## Rh$_4$Nb$_4$SbP$_3$ in P$\bar{4}$3m
SOGGA results
density of states within about 0.4 eV of the Fermi energy: 0.860 states/eV per atom

## VTaSi$_2$Sb$_2$ in P4mm
BEEF-vdW results
density of states within about 0.4 eV of the Fermi energy: 0.304 states/eV per atom

## AlCd$_2$AgO$_4$ in I$\bar{4}$2m
DFT (LDA) results
density of states within about 0.4 eV of the Fermi energy: 0.222 states/eV per atom

## PbSiTe$_3$ in P$\bar{3}$1m
DFT (LDA) results
density of states within about 0.4 eV of the Fermi energy: 0.446 states/eV per atom
ω$_{max}$(Γ) of the simulation cell: 463.2 cm-1

## Y$_2$CO in R$\bar{3}$m
DFT-PBEsol results
remark: doubtful: the average over energy may be far from the value at the Fermi level itself, and can even change the other way
density of states within about 0.4 eV of the Fermi energy: 0.249 states/eV per atom

## Au$_3$Pd in Fmmm
TM results
density of states within about 0.4 eV of the Fermi energy: 0.328 states/eV per atom

## InAlZn$_4$La$_6$ in I4/mmm
OFR2 results
density of states within about 0.4 eV of the Fermi energy: 0.942 states/eV per atom

## PtPdAgGa in Cmm2
DFT-PBEsol results
density of states within about 0.4 eV of the Fermi energy: 0.277 states/eV per atom

## Sn$_2$Si$_2$Ge in R3m
DFT-PBEsol results
density of states within about 0.4 eV of the Fermi energy: 0.085 states/eV per atom
ω$_{max}$(Γ) of the simulation cell: 394.1 cm-1
enthalpy of mixing ΔH$_{mix}$ from the R3m end members Sn$_2$Si$_3$ and Sn$_2$Ge$_3$: 10.47 meV per atom

## tungsten carbide in P2$_1$/m
DFT-PBEsol results
density of states within about 0.4 eV of the Fermi energy: 0.412 states/eV per atom

## Nb$_4$Si$_3$GeS$_4$ in I$\bar{4}$2m
rev-vdW-DF2 results
density of states within about 0.4 eV of the Fermi energy: 0.463 states/eV per atom

## TiNbTa4C6 in C2/m
TM results
density of states within about 0.4 eV of the Fermi energy: 0.311 states/eV per atom
enthalpy of mixing ΔH$_{mix}$ from the Immm end members TiTa$_2$C$_3$ and NbTa$_2$C$_3$: -2.977 meV per atom

## ZrTi3Zn2N2 in Pm
DFT (r2SCAN) results
density of states within about 0.4 eV of the Fermi energy: 0.504 states/eV per atom
ω$_{max}$(Γ) of the simulation cell: 589.1 cm-1
enthalpy of mixing ΔH$_{mix}$ from the R$\bar{3}$m end members Ti$_2$ZnN and Zr$_2$ZnN: 21.29 meV per atom

## MoMn2Pt in C2/m
DFT-PBEsol results
density of states within about 0.4 eV of the Fermi energy: 0.912 states/eV per atom
spin polarization around the Fermi energy: -22.70 %
maximum local spin moment: 1.199 μB

## ReVAs in P4/nmm
DFT-PBEsol results
density of states within about 0.4 eV of the Fermi energy: 0.771 states/eV per atom
ω$_{max}$(Γ) of the simulation cell: 346.5 cm-1

## Rh2CuSi in Immm
hybrid DFT (HSE06) results
density of states within about 0.4 eV of the Fermi energy: 0.264 states/eV per atom

## In2Ge2Ga2Te3Se3 in Amm2
WC results
density of states within about 0.4 eV of the Fermi energy: 0.316 states/eV per atom

## Cu$_2$CdO$_3$ in Pmmn
DFT-PBEsol results
remark: doubtful: a missing or small moment may come from starting with too little spin, or none
density of states within about 0.4 eV of the Fermi energy: 0.292 states/eV per atom

## In2Ga4P3Bi3 in P3m1
rev-vdW-DF2 results
density of states within about 0.4 eV of the Fermi energy: 0.154 states/eV per atom

## In$_3$Ru$_6$TaZr$_2$ in Cmmm
AM05 results
density of states within about 0.4 eV of the Fermi energy: 0.576 states/eV per atom

## VNbHf$_4$C$_6$ in C2/m
HISS results
density of states within about 0.4 eV of the Fermi energy: 0.212 states/eV per atom

## Zn$_2$AuAg$_3$Mg$_2$Ca$_2$ in C2
BEEF-vdW results
density of states within about 0.4 eV of the Fermi energy: 0.466 states/eV per atom
enthalpy of mixing ΔH$_{mix}$ from the I$\bar{4}$m2 end members CaMgAu$_2$Zn and CaMgAg$_2$Zn: -2.018 meV per atom

## Sb$_4$Se$_3$ in R$\bar{3}$m
r2SCAN+D3(BJ) results
density of states within about 0.4 eV of the Fermi energy: 0.098 states/eV per atom

## Ru$_6$AlNb$_2$Ti$_3$ in C2/m
AM05 results
density of states within about 0.4 eV of the Fermi energy: 0.496 states/eV per atom

## Bi$_3$Rh$_4$Mn$_4$Sb in P$\bar{4}$3m
mBEEF results
density of states within about 0.4 eV of the Fermi energy: 0.661 states/eV per atom
spin polarization around the Fermi energy: -2.98 %
maximum local spin moment: 4.159 μB

## Zr$_2$CN in P3m1
optB88-vdW results
density of states within about 0.4 eV of the Fermi energy: 0.254 states/eV per atom

## Zn$_2$NiPd$_3$ in P4/mmm
PBEsol+SOC results
density of states within about 0.4 eV of the Fermi energy: 0.758 states/eV per atom
maximum local spin moment: 0.569 μB
largest single-atom μ$_{orb}$ (magnitude): 0.092 μB

## WNiSe$_4$ in P2/c
DFT-PBEsol results
density of states within about 0.4 eV of the Fermi energy: 0.626 states/eV per atom
modulus of rigidity (Hill average): 35.50 GPa
polycrystalline Young's modulus (Hill): 95.65 GPa
VRH Poisson's ratio: 0.347
longitudinal wave speed c$_L$ in a polycrystal: 4.257 km s⁻¹
shear sound speed (polycrystalline): 2.059 km s⁻¹

## perovskite strontium ferrate(IV)
r2SCAN+SOC results
density of states within about 0.4 eV of the Fermi energy: 0.171 states/eV per atom
maximum local spin moment: 3.366 μB
largest single-atom μ$_{orb}$ (magnitude): 0.014 μB
experiment: ordered moment 2.96 μB (for Fe, at 2 K, by neutron diffraction, on a single crystal)

## SnPd$_3$Mg$_2$ in C2/m
BEEF-vdW results
density of states within about 0.4 eV of the Fermi energy: 0.352 states/eV per atom

## Zr3CuAu2Ga3Sn3 in P-1, -1% biaxial strain in the (010) plane
HISS results
density of states within about 0.4 eV of the Fermi energy: 0.298 states/eV per atom
strain energy: 2.210 meV per atom
⟨σ$_∥$⟩ (tension positive): -1.875 GPa

## TaTiB4 in Pmma, 2 + 2 superlattice
rSCAN results
density of states within about 0.4 eV of the Fermi energy: 0.232 states/eV per atom